Computed values

Calculations on tetragonal CdAsP (P4_32_12, #96) with DFT-r2SCAN yield a volume of 25.5 Å³ per atom.
With DFT-HSE06, we obtain for orthorhombic BaHgSnS4 (Ama2, #40) a calculated band gap of 2.92 eV. Experiment gives it a band gap of 2.77 eV (powder).
Calculations on the orthorhombic bismuth niobate (100) surface (Pnna, #52) with r2SCAN+rVV10 yield a surface energy of 0.98 J/m².
Calculations on interstitial Cu in B2 MnNi (Pm-3m) with DFT-r2SCAN (remark: with the framework broken) yield a binding energy of one added Cu atom of -4.44 eV.
With DFT-HSE06, we obtain for tetragonal Cd3BeTe4 (I-42m, #121) a calculated least direct gap of 2.04 eV and a calculated band gap with spin-orbit coupling of 1.74 eV.
With r2SCAN+rVV10, we obtain for orthorhombic ordered In0.5Al0.5N (Pmc2_1, #26) a bulk modulus of 175 GPa.
With DFT-r2SCAN, we obtain for the rhombohedral Ti6VO12 (0001) surface (R-3, #148) a surface energy of 0.99 J/m².
With DFT-r2SCAN, we obtain for monoclinic Cu2MgSiTe2S2 (C2, #5) a shear modulus of 26 GPa and a Young's modulus of 70 GPa.
With DFT-r2SCAN, we obtain for the triclinic Ba17GaCr12S36 (10-1) surface (P1, #1) (remark: may be polar) a surface energy of 0.59 J/m².
Calculations on rhombohedral ReSbO6 (R-3, #148) with DFT-r2SCAN yield a bulk modulus of 71 GPa.
Calculations on a neutral Zn-site vacancy (V_Zn) in trigonal ScAg3Zn8 (P3m1, #156) with DFT-r2SCAN yield a change of the net moment by a vacancy of 0.00 μB.
Calculations on the trigonal Ti6N (2-1-11) surface (P-31c, #163) with DFT-r2SCAN yield a surface energy of 2.32 J/m².